Q: What does DFT (PBEsol) give for TiWGa6 (C2/m)?
A: The DOS within ~0.2 eV of E_F is 0.281 states/eV per atom.

Q: What does DFT (LDA) give for cobalt metal (Im3̄m)?
A: The DOS within ~0.2 eV of E_F is 1.566 states/eV per atom, the Fermi-surface average of v_F is 2.924 10⁵ m/s, the spin polarization near E_F is -79.54 % and the highest spin moment of any atom is 1.609 μB.
When Co (Im-3m) is measured, the ordered moment is 1.7 μB (film, for Co).

Q: What does PW91 give for CdMgAuSn (F4̄3m)?
A: The DOS within ~0.2 eV of E_F is 0.474 states/eV per atom and the Fermi-surface average of v_F is 10.57 10⁵ m/s.

Task: estimate the DFT (LDA) result for a two-dimensional crystal of ordered Zr₀.₅Ti₀.₅Te₂ (ε_biax = -1.5% in plane) (remark: doubtful).
Answer: DOS within ~0.2 eV of E_F 0.399 states/eV per atom

Task: estimate the PW91 result for Hf₃NbC₄ (R3̄m).
Answer: DOS within ~0.2 eV of E_F 0.249 states/eV per atom

Q: What does DFT (PBEsol) give for iron monoboride (Pnma) (ε_[100] = -3%, uniaxial)?
A: The DOS within ~0.2 eV of E_F is 0.832 states/eV per atom, the spin polarization near E_F is -80.38 %, the highest spin moment of any atom is 1.112 μB and the ΔE vs. the undeformed cell is 4.323 meV per atom.
Experiment gives unstrained FeB (Pnma) an ordered moment of 1.1 μB (for Fe, 4 K, magnetisation).

Task: estimate the vdW-DF2 result for Li₃Ag (Fm3̄m).
Answer: DOS within ~0.2 eV of E_F 0.374 states/eV per atom, Fermi-surface average of v_F 7.577 10⁵ m/s, G_H 8.97 GPa, VRH Young's modulus 24.60 GPa, single-crystal elastic constant C11 33.27 GPa and single-crystal elastic constant C12 30.91 GPa

Q: What does DFT (LDA) give for AuHg (P6₃/mmc) (using the AuSn cell parameters)?
A: The DOS within ~0.2 eV of E_F is 0.243 states/eV per atom and the Fermi-surface average of v_F is 11.49 10⁵ m/s.

Q: What does WC give for ZrWSiN (R3m)?
A: The DOS within ~0.2 eV of E_F is 0.636 states/eV per atom and the Fermi-surface average of v_F is 3.413 10⁵ m/s.

Task: estimate the DFT (PBEsol) result for ordered CdSe₀.₅Te₀.₅ (P6̄m2) (at 4.5 GPa).
Answer: DOS within ~0.2 eV of E_F 0.133 states/eV per atom

Q: What does PW91 give for LuNi₄Sn (F4̄3m) ((001) in-plane biaxial strain of +0.5%)?
A: The DOS within ~0.2 eV of E_F is 0.888 states/eV per atom.

Q: What does DFT (PBE) give for SrCuHfO₄ (I4mm) (at 10 GPa)?
A: The DOS within ~0.2 eV of E_F is 0.090 states/eV per atom.

Task: estimate the DFT (PBE) result for ScTaMnCo (P4mm) (remark: doubtful).
Answer: DOS within ~0.2 eV of E_F 0.454 states/eV per atom and spin polarization near E_F 13.89 %

Q: What does rSCAN give for VPtNi (Imm2) ((010) in-plane biaxial strain of -3.6%)?
A: The DOS within ~0.2 eV of E_F is 0.736 states/eV per atom and the Fermi-surface average of v_F is 4.138 10⁵ m/s.

Q: What does DFT (PBE) give for Pt₂Si₃ (P6₃/mmc) (ε_biax = +1.6% in the (0001) plane, all other strains zero)?
A: The DOS within ~0.2 eV of E_F is 0.323 states/eV per atom, the ΔE vs. the undeformed cell is 9.204 meV per atom and the average in-plane stress (tensile positive) is 5.445 GPa.

Q: What does DFT (r2SCAN) give for W₃Cu (Cmmm) (at 4.5 GPa)?
A: The DOS within ~0.2 eV of E_F is 0.598 states/eV per atom and the Fermi-surface average of v_F is 5.080 10⁵ m/s.

Q: What does DFT (r2SCAN) give for WSiC₂ (P6₃mc) ((0001) in-plane biaxial strain of -2%)?
A: The DOS within ~0.2 eV of E_F is 0.383 states/eV per atom.

Task: estimate the DFT (PBE) result for a sheet of WMoS6.
Answer: DOS within ~0.2 eV of E_F 0.366 states/eV per atom

Task: estimate the DFT (PBEsol) result for Ag3Cu3Sn2 (R-3m).
Answer: DOS within ~0.2 eV of E_F 0.247 states/eV per atom

Task: estimate the DFT (PBE) result for TaPbSe2 (P-6m2) (-3% uniaxial strain along [11-20], other dimensions held).
Answer: DOS within ~0.2 eV of E_F 0.391 states/eV per atom, Fermi-surface average of v_F 5.093 10⁵ m/s and σ_uniaxial (tensile > 0) -4.184 GPa

Task: estimate the DFT (PBE) result for Pt3Cd3Al2 (Pmm2).
Answer: DOS within ~0.2 eV of E_F 0.315 states/eV per atom

Q: What does DFT (PBE) give for FeHI (P63/mmc) (remark: not the ground state)?
A: The DOS within ~0.2 eV of E_F is 1.148 states/eV per atom and the spin polarization near E_F is -79.45 %.

Task: estimate the DFT (PBEsol) result for PtCoGeSi (Pmc2₁).
Answer: DOS within ~0.2 eV of E_F 0.248 states/eV per atom

Q: What does vdW-DF give for HfPdSe₄ (P2/m)?
A: The DOS within ~0.2 eV of E_F is 0.227 states/eV per atom.

Q: What does PBE+D3(BJ) give for MoReS₄ (Pm) ((001) in-plane biaxial strain of +2%) (remark: doubtful: the average over energy may be far from the value at the Fermi level itself, and can even change the other way)?
A: The DOS within ~0.2 eV of E_F is 0.541 states/eV per atom.

Task: estimate the DFT (PBE) result for Li₂PbPBi (P4mm).
Answer: DOS within ~0.2 eV of E_F 0.401 states/eV per atom

Task: estimate the DFT (PBEsol) result for TaNb3CN3 (Pmm2) (+1% uniaxial strain along [001], other dimensions held).
Answer: DOS within ~0.2 eV of E_F 0.379 states/eV per atom, ΔE vs. the undeformed cell 1.823 meV per atom and σ_uniaxial (tensile > 0) 5.479 GPa

Q: What does DFT (PBEsol) give for NbCoCu (Imma) (ε_[001] = -2.4%, uniaxial)?
A: The DOS within ~0.2 eV of E_F is 1.282 states/eV per atom, the spin polarization near E_F is 4.54 %, the highest spin moment of any atom is 0.219 μB, the ΔE vs. the undeformed cell is 4.312 meV per atom and the σ_uniaxial (tensile > 0) is -4.499 GPa.

Q: What does revPBE give for Ba₂RuTaO₆ (P4/mmm)?
A: The DOS within ~0.2 eV of E_F is 0.290 states/eV per atom, the spin polarization near E_F is -37.51 % and the highest spin moment of any atom is 0.754 μB.

Q: What does RPBE give for ordered W₀.₅Mo₀.₅Si₂ (Cmmm) (remark: doubtful)?
A: The DOS within ~0.2 eV of E_F is 0.087 states/eV per atom.

Q: What does DFT (PBE) give for CaMnPb2 (I-4m2) (+2% biaxial strain in the (001) plane, other dimensions held)?
A: The DOS within ~0.2 eV of E_F is 0.750 states/eV per atom, the highest spin moment of any atom is 3.743 μB, the ΔE vs. the undeformed cell is 5.738 meV per atom and the average in-plane stress (tensile positive) is 1.719 GPa.

Task: estimate the DFT (LDA) result for SnGeSi (P3m1) (-3% uniaxial strain along [11-20]).
Answer: DOS within ~0.2 eV of E_F 0.042 states/eV per atom